Computed values

| Compound | Symmetry | experiment | Method | Mean atomic volume [Å³ per atom] |
|---|---|---|---|---|
| silicon diselenide (SiSe$_2$) | I$\bar{4}$2d | SiSe2 (Ibam): volume 28.25 Å³/atom (diffraction) | r2SCAN meta-GGA | 26.4 |
| cesium tin lead antimonide Cs$_4$Sn$_3$PbSb$_4$ | P3m1 | - | PET-MAD-S 1.6 (machine-learned potential) | 42.1 |
| Co-Cu-Sn compound CoCuSn$_8$ | C222 | - | r2SCAN meta-GGA | 23.0 |
| La-Rh-In compound LaRh$_2$In$_3$ | P6/mmm | - | r2SCAN meta-GGA | 21.6 |